{"formula": "Heusler ScPd2Sn", "sg": "Fm-3m", "case": "(110) surface, 6.9 Å film", "xc": "PBEsol", "work function [eV]": 4.02}
{"formula": "Al3Ag4", "case": "(100)-oriented slab, thickness ≈ 11 Å, indexed as {211} in the underlying cubic cell, Cu substituted for the outermost Ag", "xc": "HSE06", "work function [eV]": 4.42}
{"formula": "Rh3Zn2Al", "sg": "Cmmm", "case": "(010) surface, 18.9 Å film", "xc": "HSE06", "work function [eV]": 4.82}
{"formula": "Ni3CaSb2(100) surface", "sg": "C2/m, no. 12", "case": "7.1 Å thin film", "xc": "r2SCAN", "work function [eV]": 4.10}
{"formula": "V3W6Cr2", "case": "(110) film, about 8 Å thick (on the ordered crystal's own axes), with Mn for the outermost Cr", "xc": "r2SCAN", "remark": "doubtful", "work function [eV]": 4.58}
{"formula": "Fe(111) surface", "sg": "Fm-3m, no. 225", "case": "7.9 Å thin film", "xc": "r2SCAN", "remark": "doubtful", "work function [eV]": 4.78, "measured": "Fe (Im-3m): work function = 4.81 eV ((111) face)"}
{"formula": "Sn2Ag4Ba3(001) surface", "sg": "C2/m, no. 12", "case": "9.3 Å thin film", "xc": "PBEsol", "work function [eV]": 3.54}
{"formula": "Ni2AuIn4", "case": "(10-11) film, about 7 Å thick (on the ordered crystal's own axes), with Ag for the outermost In", "xc": "HSE06", "work function [eV]": 4.08}
{"formula": "PdZrSrTe3(010) surface", "sg": "P2_1/m, no. 11", "case": "6.2 Å thin film", "xc": "BEEF-vdW", "work function [eV]": 4.48}
{"formula": "Pt3CoSe8", "sg": "R-3m, no. 166", "case": "two-dimensional crystal, 2-layer", "xc": "HSE06", "work function [eV]": 5.90}
{"formula": "MnCoY2O6(010) surface", "sg": "P2_1/c, no. 14", "case": "8.3 Å thin film", "xc": "HSE12s", "remark": "doubtful: this k-mesh is coarse for a metal", "work function [eV]": 5.70}
{"formula": "Ti3Zr3Ge2Si(10-10) surface", "sg": "P-62m, no. 189", "case": "6.1 Å thin film", "xc": "HISS", "work function [eV]": 3.54}